{"compound": "LaPt3B", "space_group": "Pm, No. 6", "system": "neutral B on the Pt site (B_Pt) (12-fold site), 30-atom supercell", "method": "r2SCAN+SOC", "density of electronic states g(E) within roughly 0.4 eV on either side of the Fermi level [states/eV per atom]": 0.290}
{"compound": "Sc2Pd2Ge3", "space_group": "Cmcm, No. 63", "system": "(110) surface, 7.8-Å-thick slab", "method": "HSEsol", "remark": "doubtful: it includes the strain energy of another functional's geometry", "surface energy γ [J/m²]": 1.5}
{"compound": "Rh2O3(II)-type aluminium oxide", "system": "Hg replacing Al (Hg_Al), on 1 of 16 sublattice sites", "method": "r2SCAN+D3(BJ)", "remark": "doubtful: the cell isn't fully relaxed", "net μ_spin per cell [μ_B]": 1, "largest on-site spin moment [μ_B]": 0.233}
{"compound": "Zr2TiN2", "space_group": "C2/m, No. 12", "method": "DFT-PBEsol", "remark": "without LO-TO splitting", "maximum zone-center phonon frequency (no LO-TO splitting) [cm^-1]": 597}
{"compound": "lutetium dodecaboride", "space_group": "Fm-3m, No. 225", "method": "DFT-HSE06", "density of electronic states g(E) within roughly 0.4 eV on either side of the Fermi level [states/eV per atom]": 0.065}
{"compound": "lacunar spinel V4GaSe8", "space_group": "F-43m, No. 216", "system": "(001) surface, 15.1-Å-thick slab", "method": "DFT-HSE06", "remark": "doubtful", "E_vac − E_CBM [eV]": 5.0}
{"compound": "ordered Ga0.5Al0.5N", "space_group": "P4/nmm, No. 129", "system": "neutral Al vacancy (V_Al), 32-atom host supercell, chemical potentials taken from the elemental phases", "method": "PET-OMat-S (machine-learned potential)", "defect formation energy [eV]": 6.7}
{"compound": "Ga2GeO5", "space_group": "Pnnm, No. 58", "system": "Sn replacing Ga (Sn_Ga) (6-fold site), on 1 of 8 sublattice sites", "method": "DFT-r2SCAN", "computed widest DOS gap near the Fermi level EF [eV]": 2.808, "computed energy of the lowest unoccupied state relative to the highest occupied state [eV]": 0.000}
{"compound": "Ti3GaC", "space_group": "Pm-3m, No. 221", "system": "neutral interstitial Ga (Ga_i), 40-atom supercell", "method": "r2SCAN+SOC", "density of electronic states g(E) within roughly 0.4 eV on either side of the Fermi level [states/eV per atom]": 0.700}
{"compound": "LaPtPdIn", "space_group": "R3m, No. 160", "system": "(11-20) surface, 6.9-Å-thick slab", "method": "PET-OMat-S (machine-learned potential)", "surface energy γ [J/m²]": 0.9}
{"compound": "Sr2Ca3Ir2", "space_group": "P-1, No. 2", "method": "DFT-r2SCAN", "density of electronic states g(E) within roughly 0.4 eV on either side of the Fermi level [states/eV per atom]": 0.460}
{"compound": "Ti2FeIr2PdAl2", "space_group": "P-4m2, No. 115", "system": "neutral Fe on the Al site (Fe_Al), 32-atom host supercell, chemical potentials taken from the elemental phases", "method": "r2SCAN+rVV10", "remark": "doubtful: it includes the strain energy of another functional's geometry", "defect formation energy [eV]": 1.7}
{"compound": "Pd4Au5", "space_group": "I4/mmm", "system": "(100) surface, 8.5 Å film", "method": "DFT (LDA)", "density of electronic states g(E) within roughly 0.2 eV on either side of the Fermi level [states/eV per atom]": 0.952}
{"compound": "Ti3NbC2N2", "space_group": "R3m", "system": "(11-20) surface, 4.6 Å film", "method": "DFT-HSE06", "density of electronic states g(E) within roughly 0.2 eV on either side of the Fermi level [states/eV per atom]": 0.309}
{"compound": "ordered Cd0.6Hg0.4S0.2Te0.8", "space_group": "R3m, No. 160", "system": "(11-20) surface, 4.5-Å-thick slab", "method": "DFT (LDA)", "remark": "doubtful: it includes the strain energy of another functional's geometry", "surface energy γ [J/m²]": 0.3}
{"compound": "ZnBi2O4", "space_group": "C2/m, No. 12", "system": "(010) surface, 6.8-Å-thick slab", "method": "r2SCAN+rVV10", "E_vac − E_CBM [eV]": 3.0}
{"compound": "Nb2WReSe8", "space_group": "Pmm2, No. 25", "system": "Te replacing Se (Te_Se) (site 3 of 4), on 1 of 16 sublattice sites", "method": "MS-B86bl", "remark": "doubtful: the cells may differ in a second way, such as a distortion that only some of them made, so their differences needn't come from the stated change", "density of electronic states g(E) within roughly 0.4 eV on either side of the Fermi level [states/eV per atom]": 0.463, "net μ_spin per cell [μ_B]": 0.609, "largest on-site spin moment [μ_B]": 0.329}
{"compound": "BaSiP2O8", "space_group": "C2/m, No. 12", "method": "DFT-HSE06", "computed widest DOS gap near the Fermi level EF [eV]": 7.378, "computed energy of the lowest unoccupied state relative to the highest occupied state [eV]": 7.378}
{"compound": "In2AlBSb4", "space_group": "Pmm2", "system": "Si substituting for B, 1 in 4", "method": "DFT-r2SCAN", "substitution energy E_sub [eV]": -1.0}
{"compound": "CsCl-type iron monoaluminide", "system": "Ru replacing Al (Ru_Al), on 1 of 16 sublattice sites", "method": "DFT (LDA)", "remark": "doubtful", "net μ_spin per cell [μ_B]": 9.28}
{"compound": "LiCdBO3", "space_group": "P-1", "method": "SevenNet-0 (machine-learned potential)", "volume [Å^3/atom]": 12, "measured": "volume = 10.99 Å³/atom (diffraction)"}
{"compound": "SrCaAuSi3", "space_group": "Fmmm, No. 69", "system": "neutral Ca vacancy (V_Ca), 24-atom host supercell, chemical potentials taken from the elemental phases", "method": "MS-B86bl", "remark": "doubtful: it includes the strain energy of another functional's geometry", "defect formation energy [eV]": 3.3}
{"compound": "Ag3PTe4", "space_group": "Pmn21, No. 31", "method": "DFT-PBEsol", "bulk modulus B [GPa]": 45}
{"compound": "dicobalt silicide", "space_group": "Pnma, No. 62", "method": "DFT (LDA)", "net magnetic moment μ [μ_B/atom]": 0.1}